r²SCAN+rVV10 with HSE06 band edges predicts that In on Zn's site in Zn3In2Se6 (R3) has a trap level E$_{t}$ − E$_{v}$ (+/0) of 1.86 eV and a trap depth E$_{c}$ − E$_{t}$ (+/0) of 0.02 eV. HSE gives the (100) surface of tetragonal BaTiO3 (P4mm) (ending in BaO over TiO2, from the bulk band edges) a conduction band minimum below the vacuum level of 0.23 eV. Experiment gives BaTiO3 (P4mm) an electron affinity of 3.82 eV. r²SCAN predicts that the (011) surface of SrCaPd2Zn (Imm2) (ending in Sr over Pd) has an electron work function of 2.63 eV. r²SCAN with HSE06 band edges predicts that Er on Ba's site in Ba2Si (Pnma) (site 4c at 0.15 0.25 0.58, in the growth that favours it most) (remark: further charges may be stable) has an energy of formation for net charge +1 with the electron chemical potential at the VBM of -0.04 eV and an energy of formation for net charge 0 with the electron chemical potential at the VBM of 0.26 eV. HSE predicts that the (100) surface of SrLa3MgAlO8 (Amm2) (ending in half a plane of O over SrLaAlO2, from the bulk band edges) has an ionization energy of 6.48 eV. HSE gives Ta in an interstitial position in rhombohedral Sb$_{2}$Te$_{3}$ a trap level E$_{t}$ − E$_{v}$ (3+/2+) of 0.30 eV and a trap depth E$_{c}$ − E$_{t}$ (3+/2+) of 0.15 eV. r²SCAN with HSE06 band edges predicts that a Th antisite on the Rb site in F$_{6}$Rb$_{2}$Th (No. 189) has an unpaired electron count at charge +3 of 0.00, an unpaired electron count at charge +2 of 1, an unpaired electron count at charge +1 of 0.00 and an unpaired electron count at charge 0 of 3. r²SCAN gives the (10-11) face of AlB2-type B$_{2}$Ti (outermost layer B, subsurface Ti) a tensile surface stress τ averaged over in-plane directions of 2.4 N/m. r²SCAN gives the (110) face of monoclinic O$_{4}$WZn (outermost layer O, subsurface O) an occupied surface-state energy referenced to the valence band top of 0.26 eV and a tensile surface stress τ averaged over in-plane directions of 2.0 N/m. r²SCAN with HSE06 band edges gives H in an interstitial position in AgSe$_{2}$Y (No. 19) (at the chemical potential limit most favorable to the defect) an energy of formation for net charge +1 with the electron chemical potential at the VBM of 0.68 eV, an energy of formation for net charge 0 with the electron chemical potential at the VBM of 2.58 eV and an energy of formation for net charge -1 with the electron chemical potential at the VBM of 2.91 eV. r²SCAN predicts that the (110) face of Rh$_{5}$Sr$_{8}$ (No. 221) (outermost layer Sr$_{3}$Rh$_{2}$ (out of Sr$_{4}$Rh$_{2}$), subsurface Sr$_{4}$Rh$_{3}$) has an electron work function of 2.53 eV. r²SCAN+rVV10 with HSE06 band edges gives a N substitutional on S in GeSSe (No. 14) a trap level E$_{t}$ − E$_{v}$ (+/0) of 0.40 eV, a trap depth E$_{c}$ − E$_{t}$ (+/0) of 2.21 eV, a trap level E$_{t}$ − E$_{v}$ (0/−) of 0.90 eV and a trap depth E$_{c}$ − E$_{t}$ (0/−) of 1.71 eV. r²SCAN with HSE06 band edges gives a Pb antisite on the Te site in β-O$_{3}$PbTe (remark: further charges may be stable) a trap level E$_{t}$ − E$_{v}$ (2+/0) of 0.64 eV, a trap depth E$_{c}$ − E$_{t}$ (2+/0) of 3.19 eV, a trap level E$_{t}$ − E$_{v}$ (0/2−) of 1.46 eV and a trap depth E$_{c}$ − E$_{t}$ (0/2−) of 2.37 eV. r²SCAN with HSE06 band edges gives a N substitutional on O in ordered Ga$_{0.5}$Al$_{1.5}$O$_{3}$ (No. 2) (Wyckoff 2i, x = 0.26, y = 0.51, z = 0.0, growth conditions giving the defect its lowest formation energy) a defect formation enthalpy with the Fermi energy at midgap of 2.46 eV. r²SCAN with HSE06 band edges predicts that a Be substitutional on B in quartz-type AsBO$_{4}$ (remark: further charges may be stable) has a ZPL energy for electron capture by the 0 charge state of 4.58 eV, a lattice relaxation energy for electron capture by the 0 charge state of 1.23 eV, a mean phonon energy ħω for electron capture at q = 0 of 89 meV, a lower limit of the Huang-Rhys parameter for electron capture at q = 0 of 13.8, a classical NMP barrier (e⁻ capture, initial charge state 0) of 2.28 eV and a luminescence band maximum for radiative capture of an electron by the defect with charge 0 of 3.35 eV. r²SCAN predicts that the barium–iridium anti-site defect pair in Ba$_{4}$Ir$_{3}$O$_{10}$ (No. 64) (charge: 0) (remark: ends as another defect, in which an exchanged atom lies far from the site that it was given) has a site-exchange energy for two neighboring atoms of 5.52 eV. r²SCAN gives the (10-11) face of nine-layer rhombohedral BaO$_{3}$Ru (outermost layer a half-occupied layer of BaO, subsurface Ba) a magnetic moment within the atomic spheres of the uppermost Ru atoms of 1.08 Bohr magnetons. r²SCAN+rVV10 with HSE06 band edges gives H in an interstitial position in Ge$_{2}$P$_{2}$S$_{6}$ (No. 7) a trap level E$_{t}$ − E$_{v}$ (+/−) of 1.45 eV and a trap depth E$_{c}$ − E$_{t}$ (+/−) of 1.45 eV. r²SCAN predicts that the (11-20) face of AuF$_{6}$Ru (No. 148) (outermost layer F, subsurface F, F and AuRu) has a tensile surface stress τ averaged over in-plane directions of 0.1 N/m. r²SCAN predicts that the (010) face of O$_{7}$Sr$_{2}$V$_{2}$ (No. 12) (outermost layer Sr, subsurface 2 O) has an out-of-plane displacement of outer strontium atoms (positive away from the slab centre) of -0.29 Å. r²SCAN with HSE06 band edges predicts that a Li substitutional on Sr in delta-O$_{3}$SiSr (2i position, fractional coordinates 0.41, 0.77, 0.35) (remark: further charges may be stable) has an unpaired electron count at charge 0 of 1 and an unpaired electron count at charge -1 of 0.00. r²SCAN predicts that the (201) face of F$_{2}$MnSr$_{2}$Te$_{2}$ (No. 115) (outermost layer Sr, subsurface a half-occupied layer of F and Te, from the bulk band edges) has an ionization energy of 2.87 eV. r²SCAN gives the (111) face of GaMo$_{4}$Se$_{8}$ (No. 216) (outermost layer Mo, subsurface 3 Se) an electron work function of 3.57 eV. HSE gives the (10-10) face of H$_{3}$Sm (No. 165) (outermost layer H, subsurface SmH$_{2}$, from the bulk band edges) (remark: 4f levels left out) a conduction band minimum below the vacuum level of 2.43 eV. r²SCAN with HSE06 band edges predicts that a P substitutional on Se in FeSbSe (No. 14) has an unpaired electron count at charge 0 of 1 and an unpaired electron count at charge -1 of 0.00. r²SCAN+U gives wolframite-type NiMoO4 (P2/c) an average volume per atom of 10.6 Å³/atom. r²SCAN gives the (110) surface of rock-salt InSe (Fm-3m) (ending in half a plane of InSe over InSe) an electron work function of 4.35 eV. When InSe (R3m) is measured, the work function is 4.5 eV ((001) face, XPS secondary-electron cutoff). r²SCAN gives dilute-limit Sb incorporation in orthorhombic CoMnSi (No. 62) (remark: it replaces Si; with a chemical potential of -0.52 eV for the replaced atom) a solution energy referenced to the solute's elemental chemical potential of 1.56 eV. HSE predicts that diffusion of O-site F via O vacancies in θ-Al$_{2}$O$_{3}$ (triply positive) (remark: The guest and the vacancy have formal charges of one sign, so they may repel, and be kept together only by the definition) has a barrier to migration in the [0 1 0] direction of 1.89 eV and an energy of the highest saddle point for an impurity jump of 1.94 eV. r²SCAN gives the (10-11) face of AlCTi$_{2}$ MAX phase (No. 194) (outermost layer a half-occupied layer of C, subsurface Al) an electron work function of 4.29 eV. r²SCAN+rVV10 with HSE06 band edges gives defect chalcopyrite Al$_{2}$Te$_{4}$Zn a p-type limit of E$_{F}$ − E$_{V}$ of 0.50 eV and an n-type pinning energy below the conduction band minimum of 0.59 eV. r²SCAN+rVV10 predicts that a random solid solution of MoTe$_{0.233}$Se$_{1.767}$ (No. 194) has an average volume per atom of 21.4 Å³/atom.